DFT results

According to r2SCAN+D4, Bi$_2$Se$_2$S in Pnma has an average volume per atom of 27.8 Å³ per atom. According to r2SCAN+rVV10, Li$_3$Cu$_2$Cr$_5$Se$_{10}$ in R3m has an average volume per atom of 18.4 Å³ per atom. According to r2SCAN, Ti$_3$Fe$_8$Al in P3m1 has an average volume per atom of 13.1 Å³ per atom. At the r2SCAN level, TiTaN$_2$ in I4$_1$/amd shows an average volume per atom of 10.1 Å³ per atom. At the r2SCAN level, Cs$_2$PdICl$_5$ in I4mm shows an average volume per atom of 32.4 Å³ per atom. According to r2SCAN, Li$_7$GdAg$_2$ in C2/m has an average volume per atom of 19.9 Å³ per atom. According to PBE, Tc2FeAl in Fm-3m has an average volume per atom of 13.6 Å³ per atom. At the r2SCAN+D4 level, NSe$_2$Br$_3$ in P2$_1$/m shows an average volume per atom of 31.4 Å³ per atom. According to r2SCAN, Ba$_2$HgSb$_2$ in Cmc2$_1$ has an average volume per atom of 38.4 Å³ per atom. At the r2SCAN level, cubic CsCdCl3 in Pm-3m shows an average volume per atom of 29.1 Å³ per atom. As measured, it has a volume of 28.12 Å³/atom (diffraction). According to r2SCAN, EuCr2Os4Si2 in I4/mmm has an average volume per atom of 15.3 Å³ per atom. According to r2SCAN, Ni3BeSi4 in R3m has an average volume per atom of 12.0 Å³ per atom. At the PBE level, CoMoTeO$_6$ in P2$_1$2$_1$2 shows an average volume per atom of 14.0 Å³ per atom. Experimentally, it has a volume of 12.94 Å³/atom (150 K, diffraction). At the HSE06 level, Sr$_2$PN$_3$ in Cmce shows an average volume per atom of 14.4 Å³ per atom. According to rev-vdW-DF2, C$_4$S$_4$Cl$_2$ in P1 has an average volume per atom of 19.9 Å³ per atom. According to r2SCAN+rVV10, B$_2$As$_4$O$_9$ in R3 has an average volume per atom of 15.2 Å³ per atom. At the r2SCAN level, LiPF6 in P-31c shows an average volume per atom of 10.2 Å³ per atom. At the r2SCAN+rVV10 level, Li$_2$ZnS$_2$ in P-4m2 shows an average volume per atom of 17.9 Å³ per atom. According to r2SCAN+rVV10, RbCuBr3 in I4/mcm has an average volume per atom of 27.9 Å³ per atom. At the r2SCAN+rVV10 level, ZrNbSe$_4$ in P2/m shows an average volume per atom of 23.6 Å³ per atom. At the r2SCAN+U level, NaW$_2$O$_6$ in P4/mmm shows an average volume per atom of 12.6 Å³ per atom. At the r2SCAN level, Ba$_2$Mn$_2$CoAs$_2$O$_2$ in I4/mmm shows an average volume per atom of 19.6 Å³ per atom. At the r2SCAN level, WMnGa$_4$ in P6$_4$22 shows an average volume per atom of 15.1 Å³ per atom. At the r2SCAN+rVV10 level, RbTlSe in P-43m shows an average volume per atom of 34.4 Å³ per atom. At the r2SCAN level, Ba$_3$Tm$_2$O$_6$ in R-3m shows an average volume per atom of 19.3 Å³ per atom. At the r2SCAN level, YZn2 in Imma shows an average volume per atom of 19.7 Å³ per atom. At the r2SCAN level, Sr$_3$SnH$_2$ in Cmcm shows an average volume per atom of 27.1 Å³ per atom. According to r2SCAN+U, Ni$_5$VO$_8$ in F-43m has an average volume per atom of 10.1 Å³ per atom. According to r2SCAN, Nb$_9$Ni$_4$Ge in I4/mcm has an average volume per atom of 15.5 Å³ per atom. According to r2SCAN, LiMn$_2$Ge in Fm-3m has an average volume per atom of 14.0 Å³ per atom. According to r2SCAN0, BaClF in P213 has an average volume per atom of 27.2 Å³ per atom. As measured, BaClF (P4/nmm) has a volume of 23.25 Å³/atom (diffraction). At the r2SCAN level, SrWO$_4$ in Cmcm shows an average volume per atom of 16.7 Å³ per atom.